{"compound": "Na2H2ClF3", "space_group": "Pm, No. 6", "method": "r²SCAN", "remark": "doubtful", "reciprocal of the direction-averaged inverse hole effective mass [mₑ]": 1.815}
{"compound": "Cu4Zn2Si2Se5S3", "space_group": "P1, No. 1", "system": "+4.5% shear strain between [001] and [100]", "method": "evGW0@PBEsol", "computed Eg^dir [eV]": 1.785}
{"compound": "NaCl-type NaBr", "method": "GGA-PBEsol", "remark": "without LO-TO splitting", "highest Γ-point phonon frequency [cm⁻¹]": 137, "observed": "NaBr (Fm-3m): highest zone-centre phonon = 135 cm⁻¹ (film, far-infrared transmission)"}
{"compound": "LaZrCo2Ge2", "space_group": "P-3m1, No. 164", "method": "optPBE-vdW", "density of states N(E) averaged over approximately EF ± 0.2 eV [states/eV per atom]": 0.746}
{"compound": "Hf2TiTe6", "space_group": "R-3, No. 148", "method": "r2SCAN+rVV10", "V/N [Å3/atom]": 29.7}
{"compound": "Cs2SrH4", "space_group": "I4/mmm, No. 139", "system": "on the lattice of Cs2CaH4", "method": "GGA-PBEsol", "εs": 12.1}
{"compound": "Li3As", "space_group": "P6_3/mmc, No. 194", "method": "GGA-PBEsol", "ΔHf [eV per atom]": -0.71, "observed": "formation enthalpy = -340 kJ/mol, or -0.881 eV/atom"}
{"compound": "Ir2In2B", "space_group": "Immm", "system": "at 4.5 GPa", "method": "HSE", "V/N [Å3/atom]": 15.4}
{"compound": "Ta4ZrNbW2Co4", "space_group": "Amm2, No. 38", "system": "+1.5% biaxial strain in the (001) plane, other dimensions held", "method": "r2SCAN+SOC", "density of states N(E) averaged over approximately EF ± 0.4 eV [states/eV per atom]": 0.896, "energy relative to the unstrained structure [meV/atom]": 10.38, "⟨σ∥⟩ (tension positive) [GPa]": 6.882}
{"compound": "ordered Sc0.5In0.5N", "space_group": "P4/nmm, No. 129", "method": "GGA-PBEsol", "reciprocal of the direction-averaged inverse hole effective mass [mₑ]": 0.479, "arithmetic mean of the Voigt and Reuss shear moduli [GPa]": 122.5, "isotropic Young's modulus in the Voigt–Reuss–Hill (VRH) scheme [GPa]": 303.8, "c11 [GPa]": 376.1, "c12 [GPa]": 79.64}
{"compound": "ordered Ba0.5Sr0.5Cl2", "space_group": "R-3m, No. 166", "method": "HSE", "incompressibility [GPa]": 33}
{"compound": "C3Si7", "space_group": "R3m, No. 160", "method": "MS-B86bl", "density of states N(E) averaged over approximately EF ± 0.2 eV [states/eV per atom]": 0.237}